First-principles data

1. CdI2-type MgI2 (P-3m1), -1.2% biaxial strain in the (0001) plane: HSE06@PBE calculated lowest direct bandgap 4.817 eV
2. Cu3AgBr4 (P-43m): LDA calculated lowest direct bandgap 0.765 eV
3. HfO2 (P42/nmc), +1.6% biaxial strain in the (001) plane, other dimensions held: PBE0@PBE calculated lowest direct bandgap 7.157 eV [observed: unstrained HfO2 (monoclinic, P21/c): smallest direct gap = 5.61 eV (powder, 300 K, diffuse reflectance)]
4. Ga2PSb (P-4m2): HSE06 calculated lowest direct bandgap 0.885 eV
5. SnSi3 (P-4m2), -1% biaxial strain in the (110) plane: GW (G0W0@PBE) calculated lowest direct bandgap 0.807 eV
6. orthorhombic ordered SrZr0.5Ti0.5O3 (Pmna, no. 53), with the lattice vectors of Sr2HfZrO6: PBE calculated lowest direct bandgap 1.928 eV
7. monoclinic InAlS3 (Cm, no. 8): PBE+D3(BJ) calculated lowest direct bandgap 1.890 eV
8. CuAlCl4 (P2/m), +1.2% uniaxial strain along [100]: LDA calculated lowest direct bandgap 1.773 eV [observed: unstrained CuAlCl4 (P-42c): optical gap = 4.3 eV (powder, diffuse reflectance edge)]
9. monoclinic InTaCl8 (P2, no. 3), (010) in-plane biaxial strain of -0.75%: PBE+D3(BJ) calculated lowest direct bandgap 2.667 eV
10. rhombohedral ScGaZnO4 (R3m, no. 160): mBJ calculated lowest direct bandgap 3.927 eV
11. tetragonal Sr2CeSnO6 (P4/mmm, no. 123), at 9 GPa: PBEsol calculated lowest direct bandgap 2.511 eV
12. trigonal ordered Cd0.5Hg0.5S0.5Se0.5 (P3m1, no. 156), (0001) in-plane biaxial strain of +2%: PBE0 calculated lowest direct bandgap 1.243 eV
13. trigonal ordered Cd0.5Hg0.5S (P3m1, no. 156), (0001) in-plane biaxial strain of +1.5%: PBE0@PBE calculated lowest direct bandgap 1.840 eV
14. LaScO3 (C2/m), at 12 GPa: r2SCAN calculated lowest direct bandgap 4.320 eV [observed: LaScO3 (Pnma) at ambient pressure: band gap = 6.0 eV (onset of optical conductivity)]
15. hexagonal ZrSiC2 (P6_3mc, no. 186): HSE06@PBE calculated lowest direct bandgap 1.658 eV
16. WSnS4 (P-3m1): HSEsol calculated lowest direct bandgap 1.585 eV
17. monoclinic As2SiTeO8 (Pm, no. 6): HSE06@PBE calculated lowest direct bandgap 3.195 eV
18. cubic BeBi3PS4 (P-43m, no. 215): LDA calculated lowest direct bandgap 0.676 eV
19. monoclinic Si2CO6 (C2, no. 5), +1.2% uniaxial strain parallel to [010]: PBE calculated lowest direct bandgap 6.645 eV
20. MgS (P63mc): GW (G0W0@PBE) calculated lowest direct bandgap 4.926 eV
21. rhombohedral ordered Cd0.5Zn0.5Te (R3m, no. 160), -1% uniaxial strain parallel to [11-20]: GLLB-SC calculated lowest direct bandgap 1.152 eV
22. orthorhombic ordered PbS0.25Se0.75 (Pmm2, no. 25): vdW-DF-C09 (remark: doubtful) calculated lowest direct bandgap 0.344 eV
23. cubic BaF2 (Fm-3m): PBEsol+D3(BJ) calculated lowest direct bandgap 7.045 eV [observed: smallest direct gap = 11.0 eV (far-UV reflectance)]
24. PbZrBr6, two-dimensional structure, in-plane ε_xx = ε_yy = +1.5%: HSE06@PBE calculated lowest direct bandgap 4.101 eV
25. orthorhombic BeIBr (Ima2, no. 46), (001) in-plane biaxial strain of -2.4%: HSE06@PBE calculated lowest direct bandgap 5.419 eV
26. orthorhombic ordered K0.5Li0.5AuS (Amm2, no. 38): GW (G0W0@PBE) calculated lowest direct bandgap 3.118 eV
27. monoclinic ordered In0.5Ga0.5AlO3 (Cm, no. 8): HSE06@PBE calculated lowest direct bandgap 4.708 eV
28. cubic BaTiO3 (Pm-3m), on the lattice of PbTiO3: PBE calculated lowest direct bandgap 1.916 eV [observed: unstrained BaTiO3 (Pm-3m): band gap = 3.41 eV (thermal gap from high-temperature equilibrium conductivity (above 600 C), conductivity minimum vs PO2)]
29. Mg3Zn5S8 (Pm), -1% biaxial strain in the (100) plane: revTPSS calculated lowest direct bandgap 2.567 eV
30. hexagonal K3Cl2I (P-6m2, no. 187), at 8 GPa: GW (G0W0@LDA) calculated lowest direct bandgap 5.415 eV
31. tetragonal rutile SnO2, (001) in-plane biaxial strain of +2%: HSE06@PBE calculated lowest direct bandgap 2.791 eV [observed: unstrained SnO2 (P42/mnm): band gap = 3.5 eV (approximate)]
32. triclinic LiGaMo2O8 (P-1, no. 2), (010) in-plane biaxial strain of -3.6%: r2SCAN+SOC calculated lowest direct bandgap 3.569 eV